Within r²SCAN, the (10-12) surface plane of MAX-phase Ti2GaN is found to have a surface energy of 2.1 J m⁻². Pt3Bi2S2 [I213] was studied in PBEsol, where its E_form equals -0.3 eV atom⁻¹. Zr3Bi [I-4] was studied in r²SCAN, where its modulus of elasticity in shear equals 44 GPa and its elastic modulus equals 115 GPa. tetragonal Fe1 La1 Si1 [P4/nmm] was studied in revTPSS, where its volume equals 19 A^3/atom. Within r²SCAN+rVV10, orthorhombic Cu2 Na1 O2 [Pnma] is found to have an E_form of -1.0 eV atom⁻¹. monoclinic C3 Cr2 Hf2 [C2/m] was studied in r²SCAN, where its modulus of elasticity in shear equals 144.5 GPa and its elastic modulus equals 346 GPa. monoclinic Ge1 O8 Ti3 [P2/m] was studied in HSE06, where its computed VBM–CBM gap equals 3.3 eV. Within derived from AMSET without the carriers' screening of phonons (r²SCAN's bands fitted to HSE06's, with spin-orbit coupling), and from the phonons' Boltzmann equation (r²SCAN+rVV10), CdGe2O5 [P-1] is found to have a ZT_max (p-type, T = 600 K, κph scaled from 300 K) of 0.030. tetragonal Cu2 In1 Sc2 [P4/mbm] was studied in Meep, on r²SCAN, where its wire-grid polarizer extinction ratio at 365 nm equals 21.4 dB and its transmittance of the wire-grid polariser at a wavelength of 365 nm equals 65 %. The (021) surface plane of orthorhombic Ir1 Mn2 [Cmcm] was studied in r²SCAN, where its surface energy equals 2.0 J m⁻². Within HSE06, scheelite-type CaMoO4 [I41/a] is found to have a volume of 13 A^3/atom. Experiment gives it a volume of 12.99 Å³/atom (298 K, diffraction). Within r²SCAN+rVV10, with independent particles, cubic Cu2 Sc3 Zr1 [Fd-3m] is found to have a thin-film extinction coefficient (k) at λ = 248 nm of 2.17 and a refractive index n of the film at 248 nm of 1.68. Within PBEsol, LaNiAg [Cmcm] is found to have an E_form of -0.3 eV atom⁻¹. Within Boltzmann equation in r²SCAN, cubic La3 O6 Y1 [Ia-3] is found to have a Wigner coherence term as a fraction of the total lattice thermal conductivity at 300 K (r2SCAN, Boltzmann transport) of 9.61 %, a κL,max/κL,min at 300 K (r2SCAN, BTE) of 1.00, a lattice contribution to the thermal conductivity along the least conducting axis at 300 K, calculated by solving the BTE with the r²SCAN functional of 6.42 W/m-K, an average frequency-normalised phonon broadening at 300 K at the r2SCAN level of 2.1 % and a Tr(κL)/3 at 300 K from DFT (r2SCAN) and the Boltzmann transport equation of 6.42 W/m-K. AlB2-type titanium diboride [P6/mmm] was studied in r²SCAN, where its intermediate principal plasma energy normalized to the largest equals 1, its fraction of incident solar radiation absorbed by a flat surface equals 42 %, its luminous transmittance in daylight (10 nm film) equals 21 %, its LSPR quality factor −ε′/ε″ (λ = 633 nm) equals 0.00, its reflectance at 633 nm equals 57 % and its reflectance contrast between polarisations at 633 nm equals 0 points. orthorhombic B4 W1 Y1 [Pbam] was studied in r²SCAN+rVV10, where its bulk elastic modulus equals 232 GPa. Within r²SCAN+rVV10, the (01-13) surface plane of trigonal GeSe2 (germanium diselenide) [P-3m1] is found to have a surface energy of 0.2 J m⁻². Within PBEsol, with the gap widened to HSE06's, cubic Be1 Cd3 Se4 [P-43m] is found to have a high-frequency dielectric constant with the band gap corrected to the HSE06 value of 6.1 and a total (electronic + ionic) dielectric constant with the gap shifted to that of HSE06 of 9.4. monoclinic Ag2 F6 Ir1 [C2/m] was studied in HSE06, where its computed minimum direct band gap equals 1.85 eV. Within phonons alone in PBEsol, at 300 K, Pd7ZnP2 [I4/mmm] is found to have an electron λ_mfp(300 K) of 10.5 nm. monoclinic Ag1 Al1 Mg1 Te3 [Cm] was studied in r²SCAN+rVV10, where its magnetization M equals 0.0 μB/atom. Within r²SCAN+U, orthorhombic H2 O6 P2 Rb1 V1 [Cmc21] is found to have a mass per unit volume of 3.11 g/cm3 and an energy relative to competing phases of -20 meV/atom. monoclinic sodium nickel oxide (temperature: 300, grain: 1) was studied in r²SCAN+U, where its r2SCAN+U BTE 4ph share of heat-carrying phonon scattering at T = 300 K equals 8.0 % and its mean free path at which the normalized cumulative κph reaches 0.5 at 300 K in r²SCAN+U BTE calculations equals 18.7 nm. CsInI2 [P21/c] was studied in r²SCAN+rVV10, where its modulus of elasticity in shear equals 5 GPa and its elastic modulus equals 13 GPa. tetragonal Mg1 Se4 Zn3 [I-42m] was studied in r²SCANh, where its E_form equals -1.0 eV atom⁻¹. Within HSE06, tetragonal Cu2 Ge1 Mg1 Te4 [I-42m] is found to have a computed minimum direct band gap of 0.92 eV and a bandgap calculated with spin–orbit coupling (SOC) of 0.66 eV. Within r²SCAN+rVV10, monoclinic VTe2 (vanadium ditelluride) [C2/m] (remark: the magnetic order is undecided) is found to have a magnetization M of 0.4 μB/atom. Ag2SiTe2Se [Cmc21] was studied in HSE06+D3, where its volume equals 27 A^3/atom. zinc-blende magnesium telluride (temperature: 300) was studied in HSE06, where its lattice thermal conductivity along the c axis at 300 K (BTE, HSE06) equals 17.63 W/m-K. ternary skutterudite Rh2Ge3S3 [R-3] was studied in r²SCAN, where its lattice thermal conductivity along the most conductive direction at 300 K (BTE, r2SCAN) equals 12.64 W/m-K. Within r²SCAN, the (110) surface of KBrO4 [Pnma] is found to have a surface energy of 0.4 J m⁻². Within HSE06, MgZnPN3 [Cc] is found to have a computed minimum direct band gap of 5.59 eV.